β-ZrSi (001) surface, slab thickness = 13.2 Å by PBE -> work function 3.56 eV
β-Si3N4 in P63/m, (0001) surface, 4.4 Å film by HSE06@PBE -> theoretical band gap 2.70 eV [observed: bulk Si3N4 (amorphous): band gap = 5.0 eV (approximate value)]
FeCoB2 (iron cobalt boride), (010)-oriented film, thickness: approx. 8 Å, indexing: ordered cell by RPBE -> work function 4.29 eV
La2SnS5 (lanthanum tin sulfide) in Pbam, (100) surface plane, slab thickness = 4.0 Å by PBE -> mean distance to the nearest neighbour 2.728 Å, distance between the film's outermost nuclei 3.156 Å, shortest distance between two atoms 2.630 Å
2H-SiC in P63mc, nitrogen substituting for carbon, substitution level 1/18 by TPSS -> theoretical widest gap near the Fermi level 2.461 eV, theoretical gap between filled and empty levels 0.000 eV [observed: undoped SiC (2H, P63mc): band gap = 3.2 eV]
zinc-blende SnC (110) surface, slab thickness 7.2 Å, H-passivated by PBE -> theoretical smallest direct gap 2.030 eV
BN in P-6m2, two-dimensional crystal, 5 monolayers by LDA -> electron affinity 1.85 eV [observed: BN (cubic, F-43m): electron affinity = -0.3 eV]
HfSiSe (100) surface in P4/nmm, slab thickness = 9.0 Å by LDA -> work function 4.83 eV
ZnSiN2 in R3m, (11-20) surface, 6.1 Å film by optB88-vdW -> electron affinity 4.18 eV
Cd3SeS2 (100) surface in Imm2, slab thickness = 8.4 Å by HSE06@PBE -> electron affinity 4.09 eV
NaLiH4N2 in Fdd2 by PET-OMAD-S (machine-learned potential) -> formation energy -0.48 eV per atom
SnSi2 (tin silicide) in I-4m2, (100) surface plane, slab thickness 4.1 Å, H-passivated by PBE0@PBE -> electron affinity 2.76 eV
β-GaSe, two-dimensional crystal, 3 monolayers by LDA -> ionization potential 5.46 eV [observed: GaSe (phase not stated): ionisation energy = 5.4 eV]
intermetallic Ta3Ti (010) surface in Cmmm, slab thickness = 9.3 Å by LDA -> density of states within about 0.2 eV of the Fermi level 1.792 states/eV per atom
lonsdaleite (C) in P63/mmc, (0001) surface, 18.7 Å film, hydrogen-capped by HSE06@PBE -> electron affinity 0.73 eV
NaH (sodium hydride) in Fm-3m by PET-MAD-S 1.6 (machine-learned potential) -> longitudinal speed of sound in a polycrystal 5.739 km/s, transverse speed of sound in a polycrystal 3.804 km/s, elastic Debye temperature 517.9 K
GaAlP2 in P3m1, (11-20) surface, 11.7 Å film by revPBE+D3(BJ) -> ionization potential 5.53 eV
brunogeierite (Fe2GeO4) by r²SCAN (remark: doubtful: it includes the strain energy of another functional's geometry) -> formation energy -1.58 eV per atom
YNi2B2C in I4/mmm, (100) surface, 3.5 Å film by r²SCAN (remark: doubtful: it includes the strain energy of another functional's geometry) -> surface energy 2.27 J/m²
ordered InP0.6As0.4 in Cm by HSE06 -> theoretical widest gap near the Fermi level 0.969 eV, theoretical gap between filled and empty levels 0.969 eV [observed: InP0.6As0.4 (alloy, F-43m): band gap = 0.93 eV (film, 4 K, photoluminescence)]
MgV2O6 in C2/m by PBE -> theoretical band gap 2.45 eV
Bi2Sb4Te9 in C2/m by PET-OMat-S+D3(BJ) (machine-learned potential) (remark: without LO-TO splitting) -> highest zone-center phonon frequency 158 cm⁻¹
Pd in Fm-3m, (001) surface, 13.6 Å film by PBEsol -> density of states within about 0.2 eV of the Fermi level 2.160 states/eV per atom
Ga2AlAs2Sb (100) surface in I-4m2, slab thickness = 4.2 Å by PBEsol -> electron affinity 4.00 eV